Crystal, Symmetry, System, Method, Remark, Result, experiment
CdI, "R-3m, No. 166", -, DD-RSH-CAM with spin-orbit coupling, -, computed excess of the least direct gap over the band gap by DD-RSH-CAM 0.00 eV, -
SrMgZnN2, "P3m1, No. 156", -, r2SCAN, -, net magnetic moment 0.00 μB per atom, -
Hf4Al4C5, "P-6m2, No. 187", -, r2SCAN, -, volume 13.2 Å³ per atom, -
NaAuSn2Cl6, Pa-3, -, r2SCAN, -, shear modulus 5 GPa; Young's modulus 13 GPa, -
LiAg2Sb, I4/mmm, -, r2SCAN, -, computed band gap 0.00 eV, -
CSe2, "Cmce, No. 64", -, rev-vdW-DF2, -, computed band gap 1.74 eV, -
MgSc2O4, Fd-3m, -, Boltzmann equation in r2SCAN, -, "share of the lattice thermal conductivity that is tunnelling between modes at 300 K by the Boltzmann equation in r2SCAN 3.08 %; ratio of the best direction's lattice thermal conductivity to the worst's at 300 K by the Boltzmann equation in r2SCAN 1.00; lattice thermal conductivity in its worst direction at 300 K by the Boltzmann equation in r2SCAN 23.13 W/(m K); mean width of the phonons, as a share of their frequency, at 300 K by the Boltzmann equation in r2SCAN 1.13 %; mean lattice thermal conductivity at 300 K by the Boltzmann equation in r2SCAN 23.13 W/(m K)", -
MgWO4, Cmmm, -, "r2SCAN, harmonic", -, "lowest optical phonon at Γ (negative if imaginary) by r2SCAN -215 cm⁻¹; highest phonon at Γ without the LO shift by r2SCAN 872 cm⁻¹; lowest phonon among the waves that double the cell (negative if imaginary) by r2SCAN -183 cm⁻¹; most imaginary phonon (negative, or 0 if there is none) by r2SCAN -215 cm⁻¹; top of the phonon spectrum by r2SCAN 904 cm⁻¹", "MgWO4 (wolframite, P2/c): highest zone-centre phonon = 916.8 cm⁻¹ (highest Raman-active mode (Ag); infrared modes not listed, Raman spectroscopy)"
Cs3CuZnTe2I2, "I-4m2, No. 119", -, r2SCAN, -, volume 37.9 Å³ per atom, -
stibiocolumbite (NbSbO4), -, "start: r²SCAN, carriers: holes", G₀W₀@r2SCAN, -, "hole mass by G0W0, in the lightest direction 1.54 mₑ; hole mass by G0W0, in the heaviest direction 5.91 mₑ; assured density-of-states mass of the holes by G0W0 5.01 mₑ; complexity factor of the holes by G0W0 2.6; assured complexity factor of the holes by G0W0 2.6", -
Mg4CuAg3Sb4, "I-42m, No. 121", -, HSE06, "without scattering by electrons; metallic, and in good metals electrons carry most of the heat; the lattice part leaves out scattering by electrons, so may be too high", lattice thermal conductivity along a at 300 K by the Boltzmann equation in HSE06 2.55 W/(m K); lattice thermal conductivity along b at 300 K by the Boltzmann equation in HSE06 2.55 W/(m K); lattice thermal conductivity along c at 300 K by the Boltzmann equation in HSE06 2.42 W/(m K); mean lattice thermal conductivity with one isotope of each element at 300 K by the Boltzmann equation in HSE06 2.52 W/(m K); lattice thermal conductivity in its best direction at 300 K by the Boltzmann equation in HSE06 2.55 W/(m K), -
ordered BeGe0.5Si0.5N2, "I-4, No. 82", -, "r2SCAN with independent particles and HSE06's gap, where absorption reaches 1 per μm", "by direct transitions alone, 1.12 eV above the indirect gap", photon energy at which absorption reaches 1 per μm 5.84 eV, -
Er3AsSeS, "Imm2, No. 44", -, r2SCAN+rVV10, -, bulk modulus 97 GPa, -
Zr4AlC3, "P6_3/mmc, No. 194", -, r2SCAN+rVV10, -, net magnetic moment 0.00 μB per atom, -
TlAl3As4, I-42m, -, HSE06, -, computed band gap 1.64 eV, -
CdZnInOF5, "Cmmm, No. 65", -, "r2SCAN+rVV10, averaged at 300 K", -, mean hole mass 3.23 mₑ, -
tetragonal AgI, -, -, optB86b-vdW, -, formation energy -0.18 eV per atom, "AgI (P63mc): formation enthalpy = -62 kJ/mol (at 298 K, from a thermochemical table)"
Ta6C5, "R-3m, No. 166", -, "Meep, on r2SCAN+D4", -, wire-grid extinction ratio at 248 nm 38.9 dB; wire-grid transmittance at 248 nm 42 %, -
KBa2PbTi2Nb2O12, P-4m2, -, r2SCAN, -, formation energy -2.98 eV per atom, -
TiMo2C2, "P-3m1, No. 164", (10-13) facet, r2SCAN, -, surface energy 2.63 J/m², -
Lu2Pt2O7, Fd-3m, -, HSE06, -, volume 11.6 Å³ per atom, -
LaY2Al9, "R-3m, No. 166", -, r2SCAN, -, density 3.89 g/cm³; energy above competing phases 28 meV/atom; cohesive energy 4.16 eV/atom; states at Fermi level 0.44 per eV per atom, -
LiLa3Ti2O9, "P2_1/c, No. 14", -, HSE06, -, static dielectric constant 37.0, -
Ti3BeB5, Cmcm, -, r2SCAN, -, net magnetic moment 0.00 μB per atom, -